Computed values

According to DFT-HSE06, CdTe in Pbca has a bulk modulus in HSE06 of 36 GPa, a shear modulus in HSE06 of 13 GPa, a Young's modulus in HSE06 of 34 GPa, a mean sound speed of 1.71 km/s and a shear modulus of the softest plane and direction of 11.2 GPa. In experiments on CdTe (F-43m), the shear modulus is 14.2 GPa. In experiments on CdTe (phase not stated), the bulk modulus is 42.4 GPa (298 K, adiabatic, from measured elastic constants). In experiments on CdTe (zincblende, F-43m), the Young's modulus is 37 GPa.
At the DFT-r2SCAN level, tetragonal molybdenum disilicide shows a formation energy of -0.5 eV per atom. In the lab, it shows a formation enthalpy of -131.4 kJ/mol (298 K).
According to DFT-r2SCAN, bismuth oxide (Bi2O3) in No. 8 has a volume of 16 Å³ per atom. As measured, Bi2O3 (P-421c) has a volume of 16.91 Å³/atom (diffraction).
According to DFT-r2SCAN, Ru34AlO2 in No. 164 has a net magnetic moment of 0.0 μB per atom.
At the r²SCAN+U level, SrCrO2 in No. 123 shows a net magnetic moment of 0.0 μB per atom.
According to r²SCAN+rVV10, WZn3As4 in No. 215 has a density of 6.13 g/cm³, an energy above competing phases of 100 meV/atom and a cohesive energy of 3.29 eV/atom.
At the DFT-r2SCAN level, the (101) surface of monoclinic germanium dioxide shows a surface energy of 1.4 J/m².
At the r²SCAN+U level, SrGdMnCrO6 in No. 4 shows a density of 6.70 g/cm³ and an energy above competing phases of 12 meV/atom.
At the DFT-r2SCAN level, Hf2CdB3 in R-3m shows a shear modulus of 116 GPa and a Young's modulus of 282 GPa.
At the r²SCAN+rVV10 level, the (102) surface of BaSeS2 in No. 113 shows a surface energy of 0.6 J/m².
At the DFT-r2SCAN level, V2MnCo3Si2 in No. 224 shows a net magnetic moment of 0.5 μB per atom.
According to DFT-r2SCAN, LaCr3Sn in No. 51 has a volume of 21 Å³ per atom.
At the DFT-r2SCAN level, V3O4 in I4/mmm shows a bulk modulus of 197 GPa.
At the DFT-r2SCAN level, NbN2 in P-3m1 shows a net magnetic moment of 0.0 μB per atom.
According to DFT-r2SCAN, Mg8VO9 in P-3m1 has a net magnetic moment of 0.0 μB per atom.
At the DFT-HSE06 level, Al2Te5 in No. 12 shows a calculated band gap of 1.4 eV.
At the DFT-r2SCAN level, Be3In2O4 in No. 115 shows a density of 5.26 g/cm³, an energy above competing phases of 194 meV/atom, a cohesive energy of 5.20 eV/atom and a states at Fermi level of 0.07 per eV per atom.
According to r²SCAN+rVV10, Ru2IrO7 in No. 52 has a net magnetic moment of 0.0 μB per atom.
According to DFT-r2SCAN, NbMo2GaB4 in Pmmm has a calculated band gap of 0.0 eV.
According to DFT-r2SCAN, SrLaFe4Si4 in No. 123 has a net magnetic moment of 0.0 μB per atom.
According to r²SCAN+rVV10, ScMnInBi3 in No. 127 has a net magnetic moment of 0.0 μB per atom.
At the DFT-PBEsol level, Lu3Fe2Si3 in No. 63 shows a volume of 17 Å³ per atom.
According to r²SCAN+rVV10, Cr2CuAs2 in No. 63 has a largest atomic moment of 2.94 μB, a magnetisation of 0.00 T, a size of the spin polarisation at Fermi level of 0.00 % and a lead of parallel spins over the best other order of -60 meV per magnetic atom.
At the DFT-r2SCAN level, Mn4Rh2IrGa in No. 119 shows a volume of 14 Å³ per atom.
According to r²SCAN+U, Fe10V9O30 in No. 1 has a volume of 10 Å³ per atom.
At the DFT-r2SCAN level, Sc2SnO5 in Cmcm shows a density of 4.48 g/cm³, an energy above competing phases of 38 meV/atom and a cohesive energy of 6.26 eV/atom.
According to DFT-r2SCAN, Mn3Co in No. 123 has a shear modulus of 72 GPa and a Young's modulus of 176 GPa.
At the r²SCAN+U level, Sr3MnO5 in No. 129 shows a largest atomic moment of 2.53 μB, a magnetisation of 0.00 T and a lead of parallel spins over the best other order of -65 meV per magnetic atom.
At the DFT-r2SCAN level, HgF2 in Fm-3m shows a relative energy of the rutile form of 50 meV per atom.
At the r²SCAN+rVV10 level, AgCuFeAlTe4 in Pmm2 shows a formation energy of -0.2 eV per atom.
At the DFT-r2SCAN level, the (201) surface of Co4NiIr5 in No. 13 shows a work function of 4.9 eV.
According to r²SCAN, at 300 K with vibrations, Lu2Cr7N9 in No. 148 has a volume at 300 K with vibrations by r2SCAN of 9.89 Å³ per atom.